First-principles data

LDA predicts that CdAs₂ (space group I4₁22) (+2% biaxial strain in the (110) plane) has a volume of 24.3 Å³/atom.

r²SCAN gives CdPbSe₂ (space group Pmc2₁) an onset of strong absorption (10 per μm) of 2.484 eV, a reflectance at 589 nm of 28.21 %, a refractive index at 589 nm of 3.264, an extinction coefficient at 589 nm of 0.081, a refractive index at 193 nm of 1.563 and an extinction coefficient at 193 nm of 1.639.

PET-OMat-S (machine-learned potential) gives Ru8Cu (space group I4/mmm) a bulk modulus of 264 GPa.

MACE-MPA-0 (machine-learned potential) gives Cu₄As₆N₁₂O (space group I-43m) (remark: without LO-TO splitting) a highest zone-center phonon of 667 cm-1.

HSE predicts that In₄SbAs₃Si₄S₄ (space group R3m) (remark: doubtful: it includes the strain energy of another functional's geometry) has a formation energy of -0.02 eV/atom.

r²SCAN gives TlNO2 (space group P3121) (+2.4% biaxial strain in the (0001) plane) a volume of 16.8 Å³/atom.

r²SCAN gives Zn₂Ni₂SrBaGe₄ (space group C222) (at 4 GPa) a longest distance from Sr to its first shell of neighbours of 3.331 Å and a change in volume of -4.923 %.

r2SCAN+D3(BJ) gives InGaS3 (space group Cmc21) a lattice constant a of 3.763 Å, a lattice constant b of 19.20 Å, a lattice constant c of 6.153 Å, a density of 4.194 g/cm³, a mean distance to the nearest neighbour of 2.327 Å and a shortest distance from S to its first shell of neighbours of 2.230 Å. Measurements on it find a = 3.811, b = 19.06, c = 6.194 Å (on the paper's own axes).

r2SCAN+D3(BJ) gives GaBNSb (space group Cmm2) a formation energy of 0.24 eV/atom.

AM05 gives ZnPtCoTi (space group I-4m2) a density of states within about 0.4 eV of the Fermi level of 0.624 states/eV per atom and a largest spin moment on one atom of 1.010 μB.

r²SCAN gives CaSr₂Cl₆ (space group C2/m) a mean distance from the Ca site to its 6 nearest neighbours of 2.753 Å.

rMS-RPBEl predicts that SnHf₃Se₃Te₅ (space group P3m1) (at 3 GPa) has a computed band gap of 0.00 eV.